FeSnF6·6H2O (R-3): calculated and measured properties

### Volume
| source | value | notes |
|---|---|---|
| r²SCAN+U+rVV10 | 10.23 Å³/atom | calculated |
| lab | 10.83 Å³/atom | diffraction |